Within GGA-PBEsol, 2H-barium nickelate [P6_3/mmc] is found to have a formation energy per atom of -1.8 eV atom⁻¹.

Within r2SCAN+D3(BJ), SnTe (tin telluride) [Cmcm] (remark: without LO-TO splitting) is found to have a highest phonon wavenumber at q = 0 (without LO–TO splitting) of 205 1/cm.

Within r²SCAN, Na2RuBr6 [Fm-3m] (remark: doubtful: the run may have ended in a false, metastable or unconverged electronic or spin state; without LO-TO splitting) is found to have a highest phonon wavenumber at q = 0 (without LO–TO splitting) of 238 1/cm.

Within GGA-PBEsol, Cd1 Cu2 Ge1 Se3 Te1 [Cm] (remark: without LO-TO splitting) is found to have a highest phonon wavenumber at q = 0 (without LO–TO splitting) of 251 1/cm.

Within r²SCAN, Ni3 Pd1 Zn8 [Pm-3m] is found to have a volume per atom of 15 Å^3/atom.

Within PET-OMAD-S (machine-learned potential), InGaAsSb [I212121] is found to have an average κ_L at 300 K of 8.255 W/m·K and a mean κ_lat of the monoisotopic crystal at T = 300 K of 8.292 W/m·K.

MgZnAl [I4mm] was studied in SCAN, where its volume per atom equals 17 Å^3/atom.

Within DD-r2SCANH, S2 Se4 Sn2 Te1 [C2] is found to have a computed smallest valence-to-conduction band gap at the same k-point of 1.785 eV.

Ce1 Ga6 Ir2 La1 [Amm2] (+2% biaxial strain in the (001) plane, other dimensions held) was studied in r²SCAN, where its lowest zone-center optical phonon frequency (negative if imaginary) equals 48.33 1/cm.

Cl1 I3 Pb1 Tl2 [Cm] was studied in HSE06 (remark: doubtful: the cell and its end members may not have kept one structure), where its mixing enthalpy with respect to C2/m Tl2PbI4 and C2/m Tl2PbCl4 equals 1.684 meV atom⁻¹.

NbS (niobium monosulfide) [P6_3/mmc] (started as wurtzite) was studied in PBEsol+DMFT, where its computed bandgap equals 0.0 eV.

B2 C1 Ca1 Pt2 [I4/mmm] (on the lattice of SrPt2B2C) was studied in GGA-PBEsol, where its computed bandgap equals 0.0 eV.

Within HSE06, Hf1 Mn4 Zn1 [F-43m] is found to have a volume per atom of 13 Å^3/atom.

Within WC, YAg2Zn2 [I4/mmm] (+2.4% biaxial strain in the (110) plane) is found to have a volume per atom of 19 Å^3/atom.

Bi3 Mn4 Rh4 Sb1 [P-43m] was studied in GGA-PBEsol, where its volume per atom equals 19 Å^3/atom.

ordered Cd0.25Zn0.75Te [P-43m] (on the lattice of PbZn3Te4) was studied in GGA-PBEsol, where its lowest zone-center optical phonon frequency (negative if imaginary) equals 49.32 1/cm.

Within GFN1-xTB (tight binding), wurtzite indium arsenide (+1% uniaxial strain along [11-20]) is found to have a strain-induced change in total energy of 0.367 meV atom⁻¹ and a uniaxial stress (+ tensile, − compressive) of 0.431 GPa.

Within TASK, wolframite-type nickel tungstate (+2% biaxial strain in the (001) plane, other dimensions held) (remark: not the ground state) is found to have a max. atomic spin moment m_s of 1.731 μB. In experiments on unstrained NiWO4 (P2/c), the ordered moment is 2.25 μB (single crystal, for Ni, single-crystal neutron diffraction).

SnSe2 (tin diselenide) [Pbcn] was studied in LDA, where its volume per atom equals 25 Å^3/atom. When SnSe2 (P-3m1) is measured, the volume is 25.74 Å³/atom (diffraction).

Cd1 Hg1 Se1 Te3 Zn2 [Cm] was studied in r²SCAN, where its conduction-band effective mass equals 0.07 m₀.

Within LDA, L21 Co2FeAl is found to have a DOS within ~0.2 eV of E_F of 0.482 states/eV per atom, an average Fermi velocity of 3.908 10⁵ m/s, a DOS spin polarization near E_F of -6.86 % and a max. atomic spin moment m_s of 2.543 μB. Experiment gives CoFe0.5Al0.5 (Pm-3m) an ordered moment of 2.68 μB (film, 10 nm, for Fe, 300 K, XMCD sum rules).

Within OFR2, Mo4 Ta1 W3 [Pmmm] (+0.75% biaxial strain in the (100) plane) is found to have a DOS within ~0.2 eV of E_F of 0.530 states/eV per atom.

Sc1 Sn1 [Cmcm] was studied in r²SCAN, where its lowest zone-center optical phonon frequency (negative if imaginary) equals 71.97 1/cm.

Within LDA, Bi4 Cd1 Mg1 Sn2 [I-4] is found to have a DOS within ~0.2 eV of E_F of 0.043 states/eV per atom.

Cd1 Mg2 O4 Zn1 [I-42m] (+2.4% biaxial strain in the (001) plane) was studied in MACE-MPA-0+D3(BJ) (machine-learned potential), where its strain-induced change in total energy equals 3.087 meV atom⁻¹ and its mean in-plane stress (negative in compression) equals 1.558 GPa.

Cd1 F6 Tl2 Zn1 [P4/mmm] was studied in r²SCAN, where its lowest zone-center optical phonon frequency (negative if imaginary) equals 30.96 1/cm, its relative permittivity ε_r (electronic contribution, averaged over directions) equals 3.144, its long-wavelength refractive index n_∞ averaged over polarisation directions equals 1.773 and its n_e − n_o equals 0.003.

Within GGA-PBEsol, Ni1 Pd5 Ta4 [Cmmm] is found to have a bulk modulus K of 216 GPa.

Cu2ZnGeSe2Te2 [Fmm2] (on the lattice of Cu2CdGeSe2Te2) was studied in r²SCAN, where its average distance from each atom to its closest neighbor equals 2.513 angstrom and its average distance from the Zn site to its 4 nearest neighbors equals 2.636 angstrom.

Cd4 Mg2 S1 Se4 Te1 [C2/m] was studied in PET-MAD-S 1.6 (machine-learned potential), where its volume per atom equals 23 Å^3/atom.

Al1 In2 N4 Sc1 [C2/m] was studied in r²SCAN, where its lattice parameter along the a axis equals 10.51 angstrom, its lattice constant b equals 3.175 angstrom, its lattice constant c equals 5.505 angstrom, its crystal density equals 6.567 g/cm^3, its average distance from each atom to its closest neighbor equals 2.178 angstrom and its cell angle beta (conventional cell) equals 100.1 deg.

Cd1 Mg1 S1 Te1 [R3m] (+1% biaxial strain in the (0001) plane) was studied in MS1, where its strain-induced change in total energy equals 1.360 meV atom⁻¹ and its mean in-plane stress (negative in compression) equals 0.832 GPa.

Within GGA-PBEsol, F6 Pd1 Sn1 [R-3] (remark: without LO-TO splitting) is found to have a highest phonon wavenumber at q = 0 (without LO–TO splitting) of 509 1/cm.